Computed values

| Formula | Space group | observed | Method | Bulk modulus [GPa] |
|---|---|---|---|---|
| ScIn2GaO6 | R3 | - | DFT-r2SCAN | 188 |
| rock-salt scandium nitride | - | bulk modulus = 221 GPa (powder, synchrotron XRD in a diamond anvil cell to 53.9 GPa) | DFT-PBEsol | 214 |
| Y₂ScInN₄ | R3m | - | PET-OMat-S (machine-learned potential) | 162 |
| Lu2AsBi | R-3m | - | MACE-MPA-0 (machine-learned potential) | 65 |
| 2H-gallium antimonide | - | GaSb (F-43m): bulk modulus = 56.14 GPa (298 K, isothermal) | DFT-PBE | 46 |
| YScAl₂N₄ | Fmmm | - | SevenNet-0 (machine-learned potential) | 214 |
| Hf₂PtNiSn₂ | R3m | - | MACE-MPA-0 (machine-learned potential) | 138 |
| Zn₄C₃ | R-3m | - | PET-OMAD-S (machine-learned potential) | 130 |
| PbSi₄Ge₅ | I-4m2 | - | PET-OMAD-S (machine-learned potential) | 67 |
| VNbN | P3m1 | - | MACE-MPA-0 (machine-learned potential) | 234 |
| cubic perovskite cesium germanium bromide | - | - | DFT-PBEsol | 27 |
| nickel | - | bulk modulus = 186 GPa (isothermal) | revPBE | 182 |